DFT results

## Lu2TiO5 in Cmcm
DD-r2SCANH with spin-orbit coupling results
difference between the lowest direct and fundamental band gaps (E_dir − Eg) in DD-r2SCANH: 0.08 eV

## Ag8CoGe3Hg4O16 in C2, pH: 7
a Pourbaix diagram (r2SCAN, with tabulated energies of ions and oxides) results
Pourbaix decomposition energy at pH 7 and 1.23 V: 0.20 eV per atom
mole fraction of constituent elements other than O and H leached or evolved as gas at 1.23 V, pH 7: 88 %
volume ratio of oxygen-containing solid products to the parent phase at pH 7 and 1.23 V: 0.1

## Ag2GeTeS2 in Imm2
r2SCAN results
density ρ: 5.26 g/cm^3
signed distance to the hull of all other phases (positive above): 25 meV/atom
cohesive energy per atom: 3.19 eV per atom

## trizinc dinitride (Zn3N2) in Ia-3, O interstitial defect
r2SCAN results
single-atom oxygen binding energy in the host: 0.36 eV
volume change on inserting one O atom: 7.4 Å³
ΔM_tot of the cell on adding one O atom: 0.00 μB

## ottemannite ditin trisulfide
r2SCAN+rVV10 results
modulus of rigidity (G): 19 GPa
Young's modulus E: 48 GPa

## L10 GaMn
r2SCAN results
modulus of rigidity (G): 69 GPa
Young's modulus E: 168 GPa

## hexagonal close-packed zirconium, (20-23) facet
r2SCAN+rVV10 results
vacuum work function: 3.67 eV
experiment: Zr (hcp, P63/mmc): work function 4.1 eV (298.15 K)

## GaMg2Pt2 in Immm, (001) facet, sites: 1
RPA, on RPBE's structures results
RPA adsorption energy of H: 0.26 eV

## Ag24Cu23P in P4mm, no spin
r2SCAN results
computed energy band gap: 0.00 eV

## Rh7Ge in Fm-3m
r2SCAN results
area fraction of {100} facets in the Wulff shape: 9.8 %

## Cl4KSb in P2/c, (010) facet
r2SCAN+rVV10 results
depth of the conduction band minimum below the vacuum level in semilocal DFT: 3.35 eV
ionization potential (semilocal DFT): 6.93 eV

## 1:2 ordered perovskite barium nickel niobate, (01-12) facet
r2SCAN results
surface formation energy: 0.94 J m-2

## ZnPo in F-43m
r2SCAN results
average volume per atom: 31.6 Å³/atom
experiment: volume 31.39 Å³/atom (diffraction)

## Al16Hf15SrTi16 in P-3m1
r2SCAN results
average volume per atom: 18.4 Å³/atom

## HP-clinoenstatite magnesium metasilicate
r2SCAN+U results
signed distance to the hull of all other phases (positive above): 9 meV/atom

## CaInN in P4/nmm
r2SCAN results
magnetic moment per atom: 0.00 μ_B/atom